Within DFT-PBEsol, wurtzite mercury telluride is found to have a volume of 34.6 Å³ per atom. In the lab, HgTe (F-43m) shows a volume of 34.01 Å³/atom (diffraction).
A neutral vacant arsenic site (7-fold site) in As3Ba2Cd2 (#12) (42-atom supercell, elemental reference states) was studied in PET-OMat-S (machine-learned potential), where its E_f equals 1.88 eV.
A neutral iodine self-interstitial in AcI6KNa2 (#146) (30 atoms per supercell) was studied in SCAN, where its net spin magnetisation per cell equals 1 μB and its largest on-site spin moment equals 0.321 μB.
A (110) film of Co2GaAl (about 8 Å thick, with Hf for the outermost Al) was studied in HSEsol, where its electronic DOS in a window of about ±0.2 eV centered on the Fermi energy equals 0.233 states/eV per atom.
A neutral Bi-on-Te antisite (site 2 of 2) in Ag5BiTe6 (C2/m) (36-atom cell) was studied in r²SCAN+SOC (remark: doubtful: the cells may differ in a second way, such as a distortion that only some of them made, so their differences needn't come from the stated change), where its electronic DOS in a window of about ±0.4 eV centered on the Fermi energy equals 0.467 states/eV per atom.
Silver replacing zinc in Sn3ZnZr5 (#193) (site fraction 1/4) was studied in r²SCAN+SOC, where its electronic DOS in a window of about ±0.4 eV centered on the Fermi energy equals 0.691 states/eV per atom.
Cadmium replacing palladium (site 1 of 4) in Ag2CrPd9 (#123) (site fraction 1/18) was studied in GAM (remark: not the ground state), where its electronic DOS in a window of about ±0.4 eV centered on the Fermi energy equals 0.995 states/eV per atom, its degree of spin polarisation around E_F equals 24.36 % and its largest on-site spin moment equals 3.322 μB.
Within DFT-HSE06, cadmium sulfide (#160) is found to have an E_form of -0.79 eV per atom. When CdS (hexagonal, P63mc) is measured, the formation enthalpy is -161.9 kJ/mol.
Within PET-MAD-S 1.6 (machine-learned potential), Pd2Te (#139) is found to have a volume of 18.0 Å³ per atom.
A neutral Sn vacancy in Fe6AlSn (P4/mmm) (32-atom cell, from the pure elements) was studied in DFT-PBEsol, where its E_f equals 2.04 eV.
A neutral vacant strontium site in Ca6IrPdSr2 (#225) (30 atoms per supercell) was studied in DFT-r2SCAN, where its electronic DOS in a window of about ±0.4 eV centered on the Fermi energy equals 0.686 states/eV per atom.
Sc3Ru2Co (P4/mmm) was studied in DFT-PBEsol, where its electronic DOS in a window of about ±0.2 eV centered on the Fermi energy equals 0.728 states/eV per atom, its Hill-averaged shear modulus G_H equals 63.39 GPa, its Hill-averaged Young's modulus equals 166.3 GPa, its stiffness matrix element C11 equals 263.6 GPa, its stiffness matrix element C12 equals 87.26 GPa and its stiffness matrix element C13 equals 91.97 GPa.
Within DFT-PBEsol, CrMoPt6 (#187) (remark: doubtful: two programs disagree under PBEsol) is found to have an E_form of -0.22 eV per atom.
a (110)-oriented CrN2Ni surface (#122) (6.1 Å thick film) was studied in DFT-r2SCAN (remark: doubtful), where its work function φ equals 5.37 eV.
Within DFT-PBEsol, W5Al (C2/m) is found to have a compression modulus of 273 GPa.
Within optB88-vdW, a (100)-oriented Nb3Si2 surface (#127) (16.8 Å thick film) is found to have a theoretical energy gap of 0.00 eV.
Within DFT-PBEsol, Ba3Ga4Si2 (C2/m) is found to have a lowest zone-center optical phonon frequency (negative if imaginary) of 51.50 cm⁻¹.
Within r²SCAN+SOC, a (101)-oriented Mo4Ta5V surface (#123) (9.4 Å thick film) (remark: doubtful: it includes the strain energy of another functional's geometry) is found to have a surface formation energy of 3.33 J/m2.
I6K2Mn (#225) was studied in DFT-r2SCAN, where its E_form equals -1.14 eV per atom.
Within DFT-HSE06, a (010)-oriented Mo6TaTi2 surface (#12) (6.6 Å thick film) is found to have a work function φ of 4.81 eV.
Within DFT-HSE06, CuIr4La2Si3 (#115) is found to have an electronic DOS in a window of about ±0.4 eV centered on the Fermi energy of 0.408 states/eV per atom.
Within DFT-r2SCAN, a neutral vacant indium site (next to 4 P) in Al3In2P2Sb3 (#8) (30-atom supercell, elemental reference states) is found to have an E_f of 4.08 eV.
Fe substituting for Ni (next to 8 Al and 6 Ni) in RuNi3Al4 (P4/mmm) (1 in 12) was studied in HISS, where its electronic DOS in a window of about ±0.4 eV centered on the Fermi energy equals 0.229 states/eV per atom, its degree of spin polarisation around E_F equals -2.07 %, its net spin magnetisation per cell equals 0.193 μB and its largest on-site spin moment equals 1.849 μB.
a (110)-oriented Cs2H6Si surface (#225) (8.9 Å thick film) was studied in DFT-PBEsol, where its ionization energy equals 4.32 eV.
Ba3Ge4In2 (#12) was studied in vdW-DF2, where its electronic DOS in a window of about ±0.4 eV centered on the Fermi energy equals 0.232 states/eV per atom.
CoV5 (#65) was studied in DFT-r2SCAN, where its cell parameter a equals 2.945 angstrom, its b-axis length equals 12.33 angstrom and its length of lattice vector c equals 4.149 angstrom.
Within DFT-PBEsol, thallium replacing aluminum in Ag8Al4Y (#12) (site fraction 1/8) is found to have a cell parameter a of 10.69 angstrom, a b-axis length of 9.224 angstrom, a length of lattice vector c of 5.353 angstrom, a mean dopant–neighbour distance over the 10 closest atoms of 2.825 angstrom and a relative variation of the volume per atom of 2.372 %.
ordered Hg0.25Zn0.75Te (#6) was studied in DFT-r2SCAN, where its cell parameter a equals 7.237 angstrom, its b-axis length equals 4.384 angstrom and its length of lattice vector c equals 7.614 angstrom.
Within r²SCAN+rVV10, Sn substituting for Si (12-fold site) in Cr2Nb2C3Si (P3m1) (25% Sn) is found to have an electronic DOS in a window of about ±0.4 eV centered on the Fermi energy of 0.440 states/eV per atom, a degree of spin polarisation around E_F of 25.99 %, a net spin magnetisation per cell of 17.02 μB and a largest on-site spin moment of 2.175 μB.
Within DFT-r2SCAN, a (100)-oriented sodium ozonide surface (#44) (9.3 Å thick film) (remark: doubtful: the cells may differ in a second way, such as a distortion that only some of them made, so their differences needn't come from the stated change) is found to have a surface formation energy of 0.28 J/m2.
Br5Ge2ISr (#8) was studied in rev-vdW-DF2, where its volume equals 33.3 Å³ per atom.
Within DFT-HSE06, molybdenum replacing platinum in platinum(II) sulfide (#131) (Mo doping level: 25%) (remark: doubtful: the cells may differ in a second way, such as a distortion that only some of them made, so their differences needn't come from the stated change) is found to have a theoretical electronic gap between occupied and empty levels of 0.000 eV.